Crystal; Space group; System; Method; V/N [Å3/atom]; expt.
Al1 N1; -; (10-10) in-plane biaxial strain of -0.5%; PET-MAD-S 1.6 (machine-learned potential); 10.3; unstrained Al1 N1 (P63mc): volume = 10.43 Å³/atom (diffraction)
hexagonal MoP; -; -; r²SCAN; 14.4; volume = 14.35 Å³/atom (diffraction)
B1 LuS; -; (001) in-plane biaxial strain of -0.75%; r²SCAN; 19.0; unstrained LuS (Fm-3m): volume = 19.12 Å³/atom (diffraction)
body-centered tetragonal In; -; P = 1 GPa; GGA-PBE; 26.8; In (I4/mmm) at ambient pressure: volume = 26.14 Å³/atom (diffraction)
Al1 As1; -; +1.5% [111] uniaxial strain; GGA-PBE; 23.7; unstrained Al1 As1 (F-43m): volume = 22.67 Å³/atom (diffraction)
ordered Sc0.5Ga0.5N; Cm, No. 8; -; PET-OMAD-S (machine-learned potential); 12.3; -
zinc-blende CdSe; F-43m; -2.4% uniaxial strain along [001]; MACE-MPA-0 (machine-learned potential); 30.2; unstrained CdSe (P63mc): volume = 28.05 Å³/atom (diffraction)
Mg1 O1; -; (111) in-plane biaxial strain of -3.6%; SevenNet-0+D3(BJ) (machine-learned potential); 8.8; unstrained Mg1 O1 (Fm-3m): volume = 9.34 Å³/atom (diffraction)
In1 Li2 Pd1; F-43m, No. 216; -; PET-OMAD-S (machine-learned potential); 15.7; -
pyrite FeS2; Pa-3, No. 205; -; GGA-PBE; 13.2; volume = 13.24 Å³/atom (diffraction)
ordered NbAs0.5P1.5; Cm, No. 8; -; GGA-PBEsol; 16.2; -
C1 Hf1 N2 Ti2; I4/mmm, No. 139; -; DFT-LDA; 10.1; -
InAu2Sb; P-6m2; -; optB88-vdW; 24.1; -
Ag1 Au1 In1; F-43m, No. 216; -; GGA-PBE; 23.1; -
Ge1 Pd1 Pt1; I-4m2, No. 119; -; GGA-PBE; 17.1; -
Ag1 Bi1 Cl6 Rb2; Fm-3m, No. 225; -; SCAN; 30.6; -
ε-TiH2; -; P = 7.5 GPa; GGA-PBE; 6.8; TiH2 (I4/mmm) at ambient pressure: volume = 7.25 Å³/atom (diffraction)
rock-salt PbTe; Fm-3m, No. 225; P = 1 GPa; GGA-PBEsol; 32.7; PbTe (Fm-3m) at ambient pressure: volume = 33.36 Å³/atom (120 K, diffraction)
Hg1 S2 Te1 Zn2; P3m1, No. 156; -; GGA-PBEsol; 24.2; -
rock-salt CsBr; Fm-3m; -; GGA-PBEsol; 46.7; -
Au1 Mg2 Rh1; P4/mmm, No. 123; -; PET-OMAD-S (machine-learned potential); 15.6; -
B1 SrS; -; (001) in-plane biaxial strain of +3.6%; DFT-LDA; 27.5; unstrained SrS (Fm-3m): volume = 27.26 Å³/atom (diffraction)
Na; Im-3m; -; GGA-PBE; 36.3; volume = 37.71 Å³/atom (5 K, diffraction)
CaF2-type NiSi2; -; -; GGA-PBEsol; 13.0; volume = 13.17 Å³/atom (diffraction)